Simulation summary

HfPd (space group Cmcm, orthorhombic) by DFT-r2SCAN -> cell volume per atom 18 Å³ per atom
germanium carbide (GeC) (space group P6₃/mmc, hexagonal) by GFN1-xTB (tight binding) (remark: doubtful: it relaxed to a cell whose proportions differ from the given one's by over 8%) -> cell volume per atom 19 Å³ per atom
BaCaF₂Cl₂ (space group R3̄m, rhombohedral) by DFT-PBE -> cell volume per atom 25 Å³ per atom
CoFe (space group Cm, monoclinic), +0.8% [100] uniaxial strain by MACE-MPA-0 (machine-learned potential) -> cell volume per atom 12 Å³ per atom; vs lab value: unstrained CoFe (Pm-3m): volume = 11.66 Å³/atom (diffraction)
AgNaO (space group P4/mmm, tetragonal) by SevenNet-0 (machine-learned potential) -> cell volume per atom 16 Å³ per atom; vs lab value: AgNaO (I-4m2): volume = 17.37 Å³/atom (diffraction)
Zr₃S₄ (space group Cmmm, orthorhombic) by DFT (LDA) -> cell volume per atom 18 Å³ per atom
InGaAlAs₃ (space group Imm2, orthorhombic) by DFT (LDA) -> cell volume per atom 24 Å³ per atom
MgSnP2 (space group I-42d) by MACE-MPA-0 (machine-learned potential) -> cell volume per atom 25 Å³ per atom
La₂ScAlO₆ (space group I4/m, tetragonal), ε_biax = +3% in the (001) plane by MACE-MPA-0 (machine-learned potential) -> cell volume per atom 13 Å³ per atom
TaSiC₂ (space group P6₃mc, hexagonal) by DFT-PBEsol -> cell volume per atom 12 Å³ per atom
CaCdPI (space group Pmm2, orthorhombic), external pressure of 1 GPa by PBE+D3(BJ) -> cell volume per atom 34 Å³ per atom
RuIr (space group P4/mmm, tetragonal) by DFT-r2SCAN -> cell volume per atom 14 Å³ per atom